First-principles data

cubic strontium magnesium molybdate (Fm$\bar{3}$m), at p = 7.5 GPa by PBE0@PBE → calculated smallest direct gap 4.672 eV [observed: Sr2MgMoO6 (I4/m) at ambient pressure: band gap 2.7 eV (powder, diffuse reflectance)]